| Formula | Symmetry | Case | experimental value | Method | Calculated band gap [eV] |
|---|---|---|---|---|---|
| chalcopyrite CuAlTe<sub>2</sub> | - | geometry optimized at the r²SCAN+rVV10 level | band gap 2.06 eV (approximate) | an optimally tuned hybrid with spin-orbit coupling | 2.2 |
| Na2Mg(CO3)2 | R-3 | - | - | optB86b-vdW | 4.5 |
| Sn<sub>2</sub>P<sub>2</sub>Se<sub>6</sub> | P2<sub>1</sub>/c | geometry optimized at the r²SCAN+rVV10 level | band gap 1.73 eV (single crystal) | HSE | 1.7 |
| inverse spinel CoGa<sub>2</sub>O<sub>4</sub> | Imma | - | CoGa2O4 (spinel, Fd-3m): optical gap 3.55 eV (single crystal, ellipsometry) | HSE06+D3 | 2.7 |
| anglesite (PbSO4) | Pnma | - | - | B3LYP | 5.8 |
| Fe<sub>2</sub>SiO<sub>4</sub> | Pnma | - | - | r2SCAN+rVV10 | 0.4 |
| LiCa<sub>3</sub>OsO<sub>6</sub> | R-3c | - | - | r2SCAN+D4 | 1.5 |
| chalcopyrite CdGeAs<sub>2</sub> | - | geometry optimized at the r²SCAN+rVV10 level | band gap 0.53 eV (0 K) | B3LYP | 0.6 |
| In2Te3 | Imm2 | on the r2SCAN+rVV10 structure | In2Te3 (α, F-43m): band gap 1.2 eV (0 K) | HSE | 0.9 |
| CoPS<sub>3</sub> | C2/m | - | - | GGA-PBE | 0.0 |
| chalcopyrite CuGaS<sub>2</sub> | I-42d | r²SCAN-relaxed geometry | band gap 2.5 eV (chalcopyrite, 298 K, direct) | HSE | 2.1 |
| β-Na<sub>2</sub>S<sub>2</sub> | P6<sub>3</sub>/mmc | - | - | LDA | 1.1 |
| NaSc(SeO3)2 | Pnma | structure from r2SCAN relaxation | optical gap 5.5 eV (298 K, UV-vis diffuse reflectance) | DD-RSH-CAM with spin-orbit coupling | 7.1 |
| Cr2(SO4)3 | R-3 | - | - | r²SCAN | 2.8 |
| elpasolite Cs<sub>2</sub>NaBiCl<sub>6</sub> | - | geometry optimized at the r²SCAN+rVV10 level | optical gap 3.1 eV (powder, diffuse reflectance) | HISS | 5.1 |
| chalcopyrite LiInTe<sub>2</sub> | - | geometry optimized at the r²SCAN+rVV10 level | band gap 1.46 eV (chalcopyrite) | HSE06 with spin-orbit coupling | 2.0 |
| HgF | I4/mmm | - | - | BLYP | 2.2 |
| B6P | R-3m | on the r2SCAN structure | band gap 3.3 eV (300 K, indirect) | G0W0@HSE06 | 3.5 |
| zinc-blende BeSe | - | r²SCAN-relaxed geometry | band gap 4.2 eV | HSE | 3.5 |
| Sr3Ga3TaSi2O14 | P321 | - | - | r2SCANh | 5.7 |
| CsCl-type TlBr | - | geometry optimized at the r²SCAN+rVV10 level | band gap 2.68 eV | HSE06, changed by as much as spin-orbit coupling changes the semilocal one | 1.7 |
| inyoite (CaB<sub>3</sub>O<sub>3</sub>(OH)<sub>5</sub>·4H<sub>2</sub>O) | - | - | - | vdW-DF2 | 4.5 |
| farringtonite Mg<sub>3</sub>(PO<sub>4</sub>)<sub>2</sub> | - | - | - | LDA | 5.2 |
| rhombohedral GeTe | - | - | band gap 0.6 eV (distorted rock salt) | HSEsol | 0.6 |